Simulation summary

## ZrO2 in P42/nmc
r2SCAN results
shear modulus: 71 GPa
Young's modulus: 188 GPa
expt.: Young's modulus 214 GPa (tetragonal, ceramic, unirradiated, near-surface layer, nanoindentation); ZrO2 (baddeleyite, P21/c): shear modulus 97 GPa

## PbCr2S4 in P2/m
r2SCAN+rVV10 results
lead of parallel spins over the best other order: 6 meV per magnetic atom

## Cs2UO2Br4 in P21/c
HSE06 results
calculated band gap: 3.5 eV

## Ba6MnHg2Ge in P4/nmm
r2SCAN results
density: 5.18 g/cm³
energy above competing phases: 40 meV/atom
cohesive energy: 2.44 eV/atom
states at Fermi level: 0.69 per eV per atom

## CsSrInSe3 in Cmcm
PBE results
density: 4.22 g/cm³
energy above competing phases: 34 meV/atom
cohesive energy: 3.38 eV/atom

## MgCuAs in P-62m
r2SCAN results
volume: 16 Å³/atom
expt.: MgCuAs (P4/nmm): volume 16.31 Å³/atom (diffraction)

## Zr8Ti in Pmmm
r2SCAN results
calculated band gap: 0.0 eV

## SiHI2F in P21/m
r2SCAN+D4 results
net moment: 0.0 μB/atom